{"formula": "CsLiTeBr4Cl2", "sg": "C2", "case": "at 4 GPa", "xc": "DFT (r2SCAN)", "computed band gap [eV]": 2.54}
{"formula": "Cd2SrN2", "sg": "P-3m1", "xc": "DFT-PBEsol", "computed band gap [eV]": 0.00}
{"formula": "carbon disulfide", "sg": "P4_2/mnm", "xc": "DFT (LDA)", "computed band gap [eV]": 2.36}
{"formula": "GaAlO3", "sg": "C2/c", "experiment": "GaAlO3 (alloy, R-3c): band gap 6.45 eV (film, XPS energy-loss onset)", "xc": "r2SCANh", "computed band gap [eV]": 4.69}
{"formula": "ordered CsMgZn3As1.5P1.5", "sg": "C2", "case": "C2-type order, 73% pairs of dissimilar atoms", "xc": "DFT (r2SCAN)", "computed band gap [eV]": 0.73}
{"formula": "SeOCl2", "sg": "P21/m", "case": "at 2 GPa", "xc": "HSE06+D3(BJ)", "computed band gap [eV]": 3.63}
{"formula": "Ga5IrNb", "sg": "P4/mmm", "case": "at 10 GPa", "xc": "DFT (LDA)", "computed band gap [eV]": 0.00}
{"formula": "PtHfCa4O8", "sg": "P2/m", "xc": "hybrid DFT (HSE06)", "computed band gap [eV]": 3.03}
{"formula": "GaRe5", "sg": "Cmmm", "xc": "AM05", "computed band gap [eV]": 0.00}
{"formula": "Li5NBr2", "sg": "Immm", "case": "ε_biax = +1.5% in the (001) plane", "xc": "hybrid DFT (HSE06)", "computed band gap [eV]": 3.26}
{"formula": "hexagonal diamond silicon", "sg": "P6_3/mmc", "case": "ε_biax = -1.2% in the (11-20) plane", "experiment": "unstrained Si (4-layer polytype, P63/mmc): band gap 1.2 eV (optical transmission)", "xc": "HSEsol", "computed band gap [eV]": 0.62}
{"formula": "C5H10N2Te2", "sg": "C2/c", "xc": "r2SCANh", "computed band gap [eV]": 2.27}